Compound	Space group	Case	Theory	Remark	top zone-centre optical mode [cm^-1]	experimental value
ordered Sn₀.₂₅Si₀.₇₅	R3m	[112̄0] axis strained uniaxially by +0.5%	PET-OMAD-S (machine-learned potential)	without LO-TO splitting	452	-
PbSi5Ge6	C2	-	r²SCAN	without LO-TO splitting	408	-
ordered BiIn₀.₅Ga₀.₅O₃	P3̄m1	-	MACE-MPA-0 (machine-learned potential)	without LO-TO splitting	499	-
ordered InSe₀.₂₅S₀.₇₅	P3m1	-	PBE+D3(BJ)	without LO-TO splitting	281	-
ordered AlSb₀.₅As₀.₅	P4̄m2	-	GGA-PBE	without LO-TO splitting	348	-
SrAg₂Ga	R3̄m	-	PET-OMat-S (machine-learned potential)	without LO-TO splitting	154	-
Hf2ZrCN2	I4/mmm	-	MACE-MPA-0 (machine-learned potential)	without LO-TO splitting	484	-
SrGeTi₂O₆	P4mm	-	MACE-MPA-0 (machine-learned potential)	doubtful: it relaxed to a cell whose proportions differ from the given one's by over 8%; without LO-TO splitting	802	-
TaMnCoAl	F4̄3m	-	LDA	without LO-TO splitting	342	-
PbSi₃C₂Ge₂	Pmm2	-	PET-MAD-S 1.6 (machine-learned potential)	without LO-TO splitting	945	-
MgCu₂SiO₄	P3̄m1	-	MACE-MPA-0 (machine-learned potential)	without LO-TO splitting	732	-
PtS₂ (platinum disulphide)	-	ultrathin sheet, +4.8% equibiaxial in-plane strain	GGA-PBE	without LO-TO splitting	310	-
B2 ruthenium monosilicide	-	-	GGA-PBE	without LO-TO splitting	219	-
Sc2InB3N6	Amm2	-	PET-MAD-S 1.6 (machine-learned potential)	without LO-TO splitting	1404	-
Pd₃P	I4̄	-	PET-OMat-S (machine-learned potential)	without LO-TO splitting	327	-
Li₃La	Pm3̄m	-	PET-OMat-S (machine-learned potential)	without LO-TO splitting	281	-
hcp scandium	-	under 1.5 GPa	GGA-PBE	without LO-TO splitting	237	Sc (P63/mmc) at ambient pressure: highest zone-centre phonon 230.5 cm⁻¹ (inelastic neutron scattering)
ZrSnS₄	P4̄m2	-	MACE-MPA-0 (machine-learned potential)	without LO-TO splitting	299	-
Ga2AlAs2Sb	P3m1	+0.5% uniaxial strain along [11-20]	r²SCAN	without LO-TO splitting	335	-
hexagonal molybdenum monophosphide	-	[112̄0] axis strained uniaxially by -1%	GGA-PBEsol	without LO-TO splitting	415	unstrained MoP (P-6m2): highest zone-centre phonon 409 cm⁻¹ (single crystal, Raman at room temperature)
Pb₃C₂Ge	Cm	-	PET-OMat-S (machine-learned potential)	without LO-TO splitting	452	-
ZrMg₃	Pm3̄m	at the lattice parameters of ZrCd₃	GGA-PBE	without LO-TO splitting	270	-
wurtzite cadmium monosulfide	P6₃mc	-	PET-MAD-S 1.6 (machine-learned potential)	without LO-TO splitting	301	CdS (F-43m): highest zone-centre phonon 246 cm⁻¹ (film, 4.1 nm, 100 K, in situ resonant Raman)
KAg2Cl3	Immm	-	SevenNet-l3i5 (machine-learned potential)	without LO-TO splitting	181	-